Computed values

We ran hybrid DFT (HSE06) on Al3GaPAsSb2 (space group Amm2) and found that its calculated electronic band gap is 1.01 eV.
We ran WC on AuNi (space group P4/nmm) (2 GPa) and found that its density of states N(E) averaged over approximately E<sub>F</sub> ± 0.2 eV is 1.083 states/eV per atom, its Fermi velocity averaged over the Fermi surface is 2.359 10⁵ m/s, its spin polarisation in the vicinity of the Fermi level is -62.78 % and its maximum spin magnetic moment on a single atom is 0.532 μB.
We ran GW (G0W0 from r²SCAN) on theta-aluminium oxide and found that its calculated electronic band gap is 7.64 eV. In the lab, Al2O3 (C2/m) shows a band gap of 7.4 eV (θ).
We ran DFT (r2SCAN) on AlInLi<sub>2</sub>SeS<sub>3</sub> (space group P1) and found that its average ε<sub>∞</sub> is 4.500 and its directionally averaged long-wavelength refractive index is 2.121.
We ran DFT (r2SCAN) on diantimony pentoxide (space group Fdd2) ((001) in-plane biaxial strain of -2%) and found that its total (electronic + ionic) dielectric constant is 8.7. When Sb2O5 (phase not stated) is measured, the static permittivity is 20 (anodic passive film on the metal).
We ran PET-OMAD-S (machine-learned potential) on ZrAl3 (space group R-3m) and found that its C<sub>44</sub> is 52.96 GPa, its highest Γ-point phonon frequency of the simulation cell is 320.2 1/cm, its ν (Hill average) is 0.246, its isotropic aggregate V<sub>P</sub> is 6.397 km/s, its speed of sound (shear waves, polycrystal) is 3.713 km/s and its Debye characteristic temperature from elastic data is 478.2 K. In the lab, ZrAl3 (I4/mmm) shows a Poisson's ratio of 0.19 (single crystal) and a Debye temperature of 577 K (single crystal, 295 K, from elastic constants, ultrasonic velocities).
We ran mTASK on AlPt<sub>2</sub>Hf<sub>2</sub>Sb (space group I-42d) and found that its m<sub>h</sub>* (harmonic average over directions) is 0.461 m0.
We ran DFT (r2SCAN) on NbMg<sub>3</sub>SbO<sub>8</sub> (space group R3m) and found that its average ε<sub>∞</sub> is 3.394 and its directionally averaged long-wavelength refractive index is 1.842.